Calculated properties

[GGA-PBE] wurtzite SiGe (P6_3mc): bulk modulus = 74 GPa
[MACE-MPA-0 (machine-learned potential)] Ni1 Ru5 (P-6m2): elastic constant C44 = 143.7 GPa, Poisson's ratio (Hill average) = 0.261, longitudinal speed of sound in a polycrystal = 6.793 km/s, transverse speed of sound in a polycrystal = 3.864 km/s, elastic Debye temperature = 537.4 K
[GFN1-xTB (tight binding)] As1 Ga2 In1 P2 (P3m1), at 6 GPa (remark: without LO-TO splitting): highest zone-center phonon = 380 cm⁻¹
[DFT-LDA] Nb (Im-3m): density of states within about 0.2 eV of the Fermi level = 1.434 states/eV per atom, mean Fermi velocity = 5.883 10⁵ m/s
[PET-OMat-S (machine-learned potential)] Sc1 V1 W1 (Imma): formation energy = 0.1 eV per atom
[r²SCAN] Mo1 Se1 Te1, atomically thin sheet: calculated band gap = 1.5 eV
[MS2] Ge1 O4 Si1 (P6_3mc) (remark: doubtful: it includes the strain energy of another functional's geometry): formation energy = -2.2 eV per atom
[GGA-PBEsol] L10 NiFe, started as Cmmm: volume = 11 Å³ per atom; vs experiment: volume = 11.49 Å³/atom (diffraction)
[GGA-PBEsol] Ag1 S1 Tl1 (Pnma): shear modulus (Hill average) = 12.88 GPa, Young's modulus (Hill average) = 34.25 GPa, Poisson's ratio (Hill average) = 0.330, longitudinal speed of sound in a polycrystal = 2.472 km/s, transverse speed of sound in a polycrystal = 1.246 km/s
[GGA-PBEsol] Ge1 N8 Si5 (R-3m), -3% biaxial strain in the (0001) plane, other dimensions held: static dielectric constant = 12
[HSEsol] Au2 Br3 (R-3c): calculated band gap = 0.0 eV
[rigid-ion Morse (force field)] ZnSnO3 (zinc tin trioxide) (C2/m), +3% uniaxial strain along [001], other dimensions held: energy relative to the unstrained cell = 6.957 meV/atom, uniaxial stress, positive in tension = 6.050 GPa
[r²SCAN] HfTiS4 (I-4m2): lattice constant a = 4.937 Å, lattice constant c = 10.75 Å, density = 4.492 g/cm³, mean distance to the nearest neighbour = 2.437 Å, shortest distance from S to its first shell of neighbours = 2.395 Å, longest distance from S to its first shell of neighbours = 2.502 Å
[GGA-PBEsol] Li1 Mn4 O8 (R-3m) (remark: doubtful: the cell may not be fully relaxed): lattice constant c = 15.01 Å, mean distance to the nearest neighbour = 1.923 Å, shortest distance from O to its first shell of neighbours = 1.892 Å, longest distance from O to its first shell of neighbours = 1.927 Å
[PBE+D3(BJ)] As2 Ga3 Sb1 (I-4m2): volume = 25 Å³ per atom
[PET-OMat-S (machine-learned potential)] CsCl-type TiCu: volume = 15 Å³ per atom; vs experiment: TiCu (P4/mmm): volume = 14.08 Å³/atom (diffraction)
[GGA-PBE] W2SeTe3 (P-3m1) (remark: doubtful: it includes the strain energy of another functional's geometry): formation energy = -0.1 eV per atom
[GGA-PBEsol] alpha-Ga2O3 (R-3c): volume = 10 Å³ per atom; vs experiment: Ga2O3 (C2/m): volume = 10.44 Å³/atom (273 K, diffraction)
[GGA-PBE] C4 Ge2 Pb5 Sn1 (P3m1): volume = 23 Å³ per atom
[MACE-MPA-0+D3(BJ) (machine-learned potential)] AgGaCl4 (silver tetrachlorogallate) (C2/m) (remark: without LO-TO splitting): highest zone-center phonon = 288 cm⁻¹
[GGA-PBEsol] L12 NbCo3: volume = 12 Å³ per atom
[GGA-PBEsol] Mg2 N4 Si1 Sn1 (I-4), +1% biaxial strain in the (001) plane: calculated smallest direct gap = 2.409 eV
[GGA-PBE] Al1 N2 Sc1 (R-3m): calculated smallest direct gap = 2.575 eV
[GGA-PBE] Hf2TiN3 (C2/m), Immm order: density of states within about 0.4 eV of the Fermi level = 0.382 states/eV per atom
[PBEsol0] TaN (tantalum(III) nitride) (I4_1md), -1% biaxial strain in the (110) plane (remark: doubtful: the step to a band edge, which was taken from another method's bands, may not hold here): calculated band gap = 1.7 eV; vs experiment: unstrained TaN (ε, hexagonal, P-62m): band gap = 0 eV (a metal, no gap)
[GGA-PBE] kalsilite (KAlSiO4) (P6_3), -2% biaxial strain in the (0001) plane: volume = 14 Å³ per atom; vs experiment: unstrained KAlSiO4 (P63): volume = 14.35 Å³/atom (diffraction)
[DFT-LDA] Re1 S4 W1 (P2_1/m), at 2 GPa: volume = 17 Å³ per atom
[MACE-MPA-0 (machine-learned potential)] Cu1 In1 S1 Se1 (Pmm2), -1.5% uniaxial strain along [100] (remark: without LO-TO splitting): highest zone-center phonon = 267 cm⁻¹
[GGA-PBEsol] Cu1 Mo2 Rh2 (I4mm): density of states within about 0.2 eV of the Fermi level = 0.798 states/eV per atom
[SevenNet-0 (machine-learned potential)] In1 O7 Sc1 Si2 (C2): lowest optical phonon at the zone centre (negative if imaginary) = 119.5 cm⁻¹
[GGA-PBEsol] A15 Mo3Si (Pm-3n): density = 9.131 g/cm³, mean distance to the nearest neighbour = 2.503 Å, lattice constant a = 4.862 Å, mean distance from the Mo site to its 14 nearest neighbours = 2.825 Å; vs experiment: density = 8.97 g/cm³ (A15, X-ray), a = 4.89 Å (cubic)
[PBE+D3(BJ)] P-aurous bromide, +2% uniaxial strain along [100]: lowest optical phonon at the zone centre (negative if imaginary) = 21.55 cm⁻¹, mean electronic relative permittivity = 6.242, long-wavelength refractive index (mean over directions) = 2.498